## RbTaF3 (space group #221), -2.25% biaxial strain parallel to (001)
DFT (PBEsol) results
remark: doubtful
strain energy Es: 6.228 meV/atom

## CaPtO3 (space group Cmcm)
SevenNet-l3i5 (machine-learned potential) results
E_form: -1.58 eV per atom

## calcium metatantalate (space group #123)
GAM results
E_form: -2.54 eV per atom

## NbCoNiAl (space group #216), pressure: 3 GPa
optB86b-vdW results
volume per atom: 12.9 Å3/atom

## chalcopyrite silver aluminum disulfide (space group #122), uniaxially strained by -2% along [001]
DFT (PBEsol) results
strain energy Es: 0.913 meV/atom
uniaxial stress (tension positive): -0.689 GPa

## Mg3Cu3In (space group R-3m)
PET-OMat-S (machine-learned potential) results
lowest zone-center optical phonon frequency (negative if imaginary): 35.01 cm^-1

## PbZn3S2Te2 (space group #160)
optB86b-vdW results
computed band gap Eg: 0.00 eV

## HfTaNi6 (space group #187)
PET-OMat-S (machine-learned potential) results
arithmetic mean of the Voigt and Reuss shear moduli: 87.51 GPa
modulus of elasticity (Hill average): 229.9 GPa
elastic stiffness c11: 338.4 GPa
elastic stiffness c12: 145.6 GPa
elastic stiffness c13: 134.4 GPa
elastic stiffness c33: 345.9 GPa

## Au2Cu3 (space group #166)
EAM (force field) results
volume per atom: 14.8 Å3/atom

## Li2CdI4 (space group #111)
hybrid DFT (HSE06) results
computed smallest direct gap: 3.638 eV

## NaMgAs (space group F-43m)
RPA@r²SCAN results
E_form: -0.72 eV per atom

## CrAuSe4 (space group #10)
DFT (PBEsol) results
compression modulus: 43 GPa

## AuPd3 (space group #139), lattice fixed to that of AuCu3
r²SCAN+D3(BJ) results
density of states N(E) averaged over approximately EF ± 0.2 eV: 1.169 states/eV per atom
mean carrier speed at the Fermi energy: 3.259 10⁵ m/s

## delta′-niobium mononitride (space group #194), +1% biaxial strain parallel to (11-20)
SCAN results
volume per atom: 10.7 Å3/atom
observed: unstrained NbN (P63/mmc): volume 10.55 Å³/atom (diffraction)

## RhZnSn (space group #216)
DFT (PBEsol) results
compression modulus: 123 GPa

## NaAgO2 (space group #15)
DFT (r2SCAN) results
lowest zone-center optical phonon frequency (negative if imaginary): 112.7 cm^-1

## Nb5Ni (space group #65)
hybrid DFT (HSE06) results
lowest zone-center optical phonon frequency (negative if imaginary): 76.62 cm^-1

## Na2ZnGeS3Te (space group #8)
hybrid DFT (HSE06) results
me*: 0.25 m0

## TiO2 (space group Pna21)
DFT (PBEsol) results
remark: without LO-TO splitting
highest optical phonon frequency at Γ: 995 cm^-1
observed: TiO2 (rutile, P42/mnm): highest zone-centre phonon 24.78 THz (B2g mode, Raman scattering)

## Hg2ZnSe3 (space group P3m1)
DFT (PBEsol) results
remark: without LO-TO splitting
highest optical phonon frequency at Γ: 213 cm^-1

## VRuNi2 (space group #123)
MACE-MPA-0 (machine-learned potential) results
compression modulus: 232 GPa

## CsH2I (space group #59), +2.4% biaxial strain parallel to (001)
DFT (PBEsol) results
remark: without LO-TO splitting
highest optical phonon frequency at Γ: 4066 cm^-1

## Y2ZnIn (space group #123), uniaxially strained by -1.2% along [001]
DFT (r2SCAN) results
average Poisson strain: 0.433 %

## CaNi4O8 (space group #166), uniaxially strained by -1.5% along [0001]
rev-vdW-DF2+U results
maximum atom-resolved spin moment: 1.730 μ_B

## Rb2LiAgThO4 (space group #8)
MACE-MPA-0 (machine-learned potential) results
E_form: -2.08 eV per atom

## Al2NP (space group #26)
hybrid DFT (HSE06) results
computed smallest direct gap: 1.615 eV

## cubic perovskite strontium metasilicate
DFT (r2SCAN) results
remark: without LO-TO splitting
highest optical phonon frequency at Γ: 633 cm^-1

## Ti2NbW3N6 (space group #146)
PET-OMat-S (machine-learned potential) results
arithmetic mean of the Voigt and Reuss shear moduli: 204.0 GPa
modulus of elasticity (Hill average): 506.2 GPa
elastic stiffness c11: 525.1 GPa
elastic stiffness c12: 200.9 GPa
elastic stiffness c13: 191.1 GPa
elastic stiffness c33: 739.6 GPa

## tantalum(IV) selenide (space group #166)
rVV10 results
remark: without LO-TO splitting
highest optical phonon frequency at Γ: 251 cm^-1

## TiRuFeGe (space group #216), uniaxially strained by -1.5% along [001]
DFT (r2SCAN) results
remark: without LO-TO splitting
highest optical phonon frequency at Γ: 287 cm^-1

## HgCd2Zn3Te6 (space group #156)
hybrid DFT (HSE06) results
computed band gap Eg: 1.19 eV

## Cd2MnS3 (space group #186)
PBEsol+DMFT results
remark: not the ground state
maximum long-time d-shell magnetic moment in the paramagnetic phase: 4.824 μ_B
highest instantaneous on-site magnetic moment of the d electrons: 4.842 μ_B